Simulation summary

r2SCAN+D3 run on γ'-Bi2MoO6 (remark: D3 may have made this false; of the electrons alone, at long wavelengths) finished: optical refractive index = 2.28, optical anisotropy Δn = 0.0292
r2SCAN with independent particles and HSE06's gap, at long wavelengths run on LiH (Fm-3m), on the r2SCAN structure finished: optical refractive index = 1.91, optical anisotropy Δn = 0.000; vs measured: refractive index = 1.9847 (at 589.2 nm, 298 K, prism refraction)
DFT-PBE run on perovskite KCoF3 (Pm-3m) (remark: of the electrons alone, at long wavelengths) finished: optical refractive index = 1.74, optical anisotropy Δn = 0.000; vs measured: refractive index = 1.475 (at 589 nm)
DFT-r2SCAN run on Ca2AlNbO6 (P2_1/c) (remark: of the electrons alone, at long wavelengths) finished: optical refractive index = 2.06, optical anisotropy Δn = 0.0162
revPBE+D3 run on langasite-type STGS (remark: of the electrons alone, at long wavelengths) finished: optical refractive index = 1.85, optical anisotropy Δn = 0.0707
PBE0 run on sanbornite (barium disilicate) (remark: of the electrons alone, at long wavelengths) finished: optical refractive index = 1.59, optical anisotropy Δn = 0.0254; vs measured: refractive index = 1.617 (sanbornite (β, orthorhombic), at 589 nm, single value for biaxial crystal)
DFT-PBE run on B4C (Cm) (remark: of the electrons alone, at long wavelengths) finished: optical refractive index = 2.65, optical anisotropy Δn = 0.0417; vs measured: B4C (trigonal, R-3m): refractive index = 3.231 (at 589 nm)
DFT-PBEsol run on cubic boron arsenide (remark: of the electrons alone, at long wavelengths) finished: optical refractive index = 3.14, optical anisotropy Δn = 0.000; vs measured: refractive index = 3.02 (single crystal, at 778 nm, Brewster angle)